First-principles data

Compound & Symmetry & Case & Method & Remark & Result & experiment \\
\hline
NaGaAs (sodium gallium arsenide) & C2/m & - & GGA-PBEsol & - & formation energy from the elements -0.35 eV per atom & - \\
AgLiTl$_2$Br$_2$Cl$_2$ & Pmm2 & - & HSE06+BSE & - & median optical transition energy 5.894 eV & - \\
AuBiO$_2$ (gold bismuth oxide) & P6$_3$/mmc & - & HSE & doubtful: differences from other cells or methods may come from unequal k-meshes, smearings or other settings & theoretical min. direct gap 2.646 eV & - \\
monoclinic WZnO$_4$ & - & +2% biaxial (010) strain at constant perpendicular cell length & r²SCAN & - & average in-plane normal stress (+ tensile, − compressive) 7.114 GPa & - \\
AgCo$_4$ intermetallic & I4/m & lattice fixed to that of IrCo$_4$ & TASK & - & electronic DOS in a window of about ±0.2 eV centered on the Fermi energy 0.725 states/eV per atom; degree of spin polarisation around E$_F$ -70.40 %; highest spin moment of any atom 1.848 μ_B & - \\
CsIF$_2$ & R-3m & - & DD-r2SCANH & - & theoretical VBM–CBM gap 6.22 eV & - \\
AlB2-type ZrB$_2$ & - & under uniaxial strain of +2% in the [0001] direction & DFT-LDA & - & volume 10.0 A^3/atom & unstrained ZrB2 (P6/mmm): volume 10.18 Å³/atom (diffraction) \\
cubic TaPb$_2$ScO$_6$ & Fm-3m & under an applied pressure of 3 GPa & HSE & - & theoretical VBM–CBM gap 3.67 eV & - \\
ordered WTe$_{0.25}$S$_{1.75}$ & R3m & - & GLLB-SC & - & theoretical min. direct gap 2.083 eV & - \\
HgZn5Te6 & P3m1 & - & DFT-LDA & - & hole effective mass (harmonic mean over directions) 0.175 mₑ & - \\
VCo$_2$Si$_3$ (vanadium cobalt silicide) & R3m & under uniaxial strain of +0.5% in the [0001] direction & r²SCAN & - & electronic DOS in a window of about ±0.2 eV centered on the Fermi energy 0.398 states/eV per atom & - \\
C$_6$H$_4$Br$_2$O$_2$Se & Pc & - & DSH & - & theoretical VBM–CBM gap 5.69 eV & - \\
Pd6TeSe7 & Cm & - & r2SCAN+rVV10 & - & formation energy from the elements -0.29 eV per atom & - \\
Mg4PtRh & Cmmm & - & SCAN & - & formation energy from the elements -0.67 eV per atom & - \\
L12 SnPt$_3$ & - & under uniaxial strain of -1% in the [111] direction & GGA-PBEsol & - & volume 16.0 A^3/atom & unstrained SnPt3 (Pm-3m): volume 16.00 Å³/atom (diffraction) \\
Ag$_2$Cu$_5$ intermetallic & I4/mmm & Immm starting geometry & HSE & - & volume 13.7 A^3/atom & - \\
MnRuZnGa & F-43m & spins tetrahedral & GGA-PBEsol & - & net magnetic moment μ 0.00 μB/atom & - \\
Cd$_2$PbSe$_2$Te & P3m1 & - & SCAN & - & formation energy from the elements -0.49 eV per atom & - \\
ordered PtCoGe$_{0.5}$Si$_{1.5}$ & Pm & - & optB88-vdW & - & electronic DOS in a window of about ±0.2 eV centered on the Fermi energy 0.243 states/eV per atom & - \\
HgCuO (mercury copper oxide) & P2$_1$/m & - & WC & - & theoretical min. direct gap 0.318 eV & - \\
MnNiGe (manganese nickel germanide) & P6$_3$/mmc & - & MACE-MPA-0 (machine-learned potential) & - & formation energy from the elements -0.26 eV per atom & - \\
ScHf$_2$N$_3$ (scandium hafnium nitride) & P-3m1 & - & AM05 & - & electronic DOS in a window of about ±0.2 eV centered on the Fermi energy 0.252 states/eV per atom & - \\
K$_2$O (potassium oxide) & R-3m & - & DFT-LDA & doubtful: it relaxed to a cell whose proportions differ from the given one's by over 8% & hole effective mass (harmonic mean over directions) 4.457 mₑ & - \\
CCl3F3Pb & C2/m & - & r2SCAN+rVV10+SOC & - & hole effective mass (harmonic mean over directions) 3.071 mₑ & - \\
FeW$_3$ intermetallic & Fm-3m & - & DFT-LDA & - & minimum optical phonon frequency ω$_{min}$ at the Γ point (imaginary modes negative) 157.5 cm^-1 & - \\
ordered TiTaTe$_{0.25}$Se$_{0.75}$ & I4mm & - & rVV10 & doubtful & c$_{11}$ 213.0 GPa; c$_{12}$ 53.70 GPa; Voigt-Reuss-Hill Poisson ratio ν$_{VRH}$ 0.254; polycrystalline longitudinal sound velocity 3.606 km/s & - \\
C$_3$H$_9$In & P4$_2$/n & under an applied pressure of 4.5 GPa & r2SCAN+D3(BJ) & - & theoretical min. direct gap 4.396 eV & - \\
SrB$_2$PtO$_6$ & R-3 & ε$_{biax}$ = -1.2% in the (0001) plane & mBJ & - & theoretical VBM–CBM gap 3.35 eV & - \\
Mg3NbAu4 & P4/mmm & - & BLYP & - & formation energy from the elements -0.51 eV per atom & - \\
Na2ScRuO6 & Fm-3m, no. 225 & - & GGA-PBEsol & - & crystallographic density D$_x$ 4.001 g/cm3; ⟨d$_{NN}$⟩ 2.062 angstrom; a 7.819 angstrom; mean bond length between the Na site and its 12 nearest neighbours 2.766 angstrom & - \\
MgMnF$_6$ (magnesium manganese fluoride) & Fm-3m & spin-parallel state & HSE & - & theoretical VBM–CBM gap 4.84 eV & - \\
RbHg$_2$GaTe$_4$ (rubidium mercury gallium telluride) & I222 & lattice fixed to that of RbHg$_2$InTe$_4$ & HSE & - & electron effective mass 0.24 mₑ & - \\